Computed values

Compound & Symmetry & Method & V/N [Å³/atom] & measured \\
\hline
potassium tetrafluoroaurate & I4/mcm & r2SCAN & 17.0 & volume = 17.01 Å³/atom (diffraction) \\
NbPt2 & Immm & PBE & 16.1 & volume = 15.60 Å³/atom (diffraction) \\
lead(IV) oxide & P42/nmc & HSE06+D3 & 12.5 & PbO2 (P42/mnm): volume = 13.88 Å³/atom (diffraction) \\
Ca3Sn4Se7 & I4/mmm & r²SCAN+rVV10 & 26.6 & - \\
BiCuO2 & R-3m & r2SCAN & 17.2 & - \\
Na2MoO4 & Cmcm & PBEsol & 15.0 & Na2MoO4 (Fd-3m): volume = 13.50 Å³/atom (298 K, diffraction) \\
LaNiIn & C2/m & r2SCAN & 22.8 & - \\
Ba6Lu2W3O18 & R-3m & r2SCAN & 14.6 & volume = 14.50 Å³/atom (diffraction) \\
BeNiF6 & P1 & r²SCAN+rVV10 & 10.1 & - \\
Ba3Al2Si2 & Immm & r²SCAN+rVV10 & 31.2 & volume = 29.86 Å³/atom (diffraction) \\
CsPbZrF7 & C2/m & r2SCAN & 18.7 & - \\
GaAlS3 & Cmc21 & r²SCAN+rVV10 & 19.6 & - \\
SnI2 & P-3m1 & HSE06+D3 & 38.7 & - \\
CsCu2Cl3 & Cmcm & r²SCAN+rVV10 & 24.4 & volume = 26.35 Å³/atom (diffraction) \\
ScRe2SiC & Cmcm & r2SCAN & 14.8 & - \\
Ti3Mo2Ga2C4 & R-3m & r2SCAN & 12.0 & - \\
NaBaH3 & Pm-3m & r²SCAN+rVV10 & 15.1 & - \\
PrPt6B2 & P6/mmm & r2SCAN & 16.6 & - \\
Mg3PCl3 & Pm-3m & r²SCAN+rVV10 & 20.0 & - \\
K2LiCuF4 & P4/mmm & r2SCAN & 16.4 & - \\
K2NaMgH5 & P4/nmm & r2SCAN & 16.4 & - \\
KLi4Nb5O10 & P-6m2 & r2SCAN & 10.1 & - \\
Heusler YPd2Bi & - & r²SCAN+rVV10 & 20.2 & - \\
SrCu & R-3m & r²SCAN+rVV10 & 30.6 & - \\
rock salt vanadium monohydride & - & r²SCAN+rVV10 & 7.5 & - \\
PtGeP & Pbca & r²SCAN+rVV10 & 16.5 & - \\
BaSbO2Cl & Cmcm & r2SCAN & 21.1 & volume = 20.63 Å³/atom (diffraction) \\
K2La4Ti4O15 & P4/mmm & r2SCAN & 14.1 & - \\
Na3Mg2SbO6 & C2/m & r2SCAN & 11.0 & - \\
ordered AgI0.5Br0.5 & I41/amd & r²SCAN+rVV10 & 25.8 & - \\
RbPrS2 & R-3m & r²SCAN+rVV10 & 29.6 & volume = 29.44 Å³/atom (293 K, diffraction) \\
RhSb2 & P21/c & PBEsol & 21.7 & volume = 21.58 Å³/atom (diffraction) \\